Computed values

compound, space group, case, observed, functional, volume [Å³/atom]
titanium dioxide-II, Pbcn, -1.5% isotropic strain within the (100) plane, unstrained TiO2 (P42/mnm): volume 10.41 Å³/atom (diffraction), GFN1-xTB (tight binding), 9.0
HgZnS2, P3m1, external pressure of 3 GPa, -, PBEsol, 21.2
Fe3Rh, R-3m, -, -, MACE-MPA-0 (machine-learned potential), 12.9
HfZrTi2Si8, Amm2, +2% isotropic strain within the (001) plane, -, PBEsol, 15.4
KNaHI, P4mm, -, -, revPBE, 35.2
PbSrHfNbO6, F-43m, -, -, PBE, 13.9
Nb3Te4, P63/m, +1.5% biaxial strain in the (0001) plane, unstrained Nb3Te4 (P63/m): volume 25.69 Å³/atom (diffraction), SevenNet-l3i5 (machine-learned potential), 27.0
Pb2SeSO6, Pm, -, -, SevenNet-l3i5 (machine-learned potential), 16.2
YHfNO2, Pmma, -, -, MACE-MPA-0 (machine-learned potential), 13.7
SrCaAl2O6, P4/mmm, uniaxial strain ∥ [001]: -1.5%, -, MACE-MPA-0 (machine-learned potential), 11.1
Ga4P3N, P-43m, -, -, LDA, 17.3
luzonite-type Ga3InAs4, -, -, -, PET-OMAD-S (machine-learned potential), 24.1